At the r2SCAN level, InTiNbO6 in P42nm shows a net magnetization of 0.00 μ_B/atom.
At the r2SCAN level, K₂MoGe₂ in R3̄ shows a largest atomic magnetic moment of 0.63 μ_B, a magnetization of 0.00 T, a magnitude of the spin polarization at the Fermi level of 0.0 % and a FM stabilisation energy against the most favourable competing order of -30 meV per magnetic atom.
At the r2SCAN level, Li₃Cu₂P₂ in R3̄m shows an electron-phonon resistivity at 300 K of 10.8 micro-ohm cm.
At the DD-r²SCANH with spin-orbit coupling level, Ba₂NBr in P3̄m1 shows a calculated energy band gap of 2.82 eV.
According to r2SCAN, LiMg₂Sn in I4/mmm has a ρ_calc of 3.44 g/cm^3, a formation energy with respect to competing phases of 56 meV atom⁻¹, a cohesive energy (E_coh) of 2.31 eV atom⁻¹ and an electronic density of states at the Fermi level N(EF) of 0.24 per eV per atom.
According to r²SCAN+rVV10, β-magnesium hydride in Pa3̄ has a ΔHf of -0.24 eV atom⁻¹. In the lab, MgH2 (TiO2 type, P42/mnm) shows a formation enthalpy of -17.79 kcal/mol.
At the HSE06 level, BeAl₂S₄ in I4̄ shows a ΔHf of -1.20 eV atom⁻¹.
According to r2SCAN, YRh₆Si₄ in P6̄m2 has a V/N of 14.4 Å³/atom.
At the r2SCAN level, monoclinic molybdenum dioxide shows a V/N of 10.9 Å³/atom. Experimentally, it has a volume of 10.96 Å³/atom (diffraction).
At the the Bethe-Salpeter equation (on r²SCAN's bands) level, GeSiAs₂O₇ in P1 (gap: G0W0) shows a Bethe-Salpeter binding energy Eb of the first singlet exciton of 1.305 eV, an energy separation from S1 to the first bright excitonic state of 0.000 meV, an energy difference ΔE between the first non-dark singlet state and the lowest singlet state of 0.000 meV, a total oscillator strength per unit volume of the lowest-energy bright exciton of 2.17 per nm³, a lowest bright exciton oscillator strength for optimally polarised light of 6.5 per nm³ and an E(S1) − E(T1) of 1072.0 meV.
According to r²SCAN+D4, bismuth oxyfluoride (BiOF) in Pbcm has a ΔHf of -1.99 eV atom⁻¹.
According to r2SCAN, lithium hexafluorogermanate (Li₂GeF₆) in P4₂/mnm has a ΔHf of -2.97 eV atom⁻¹.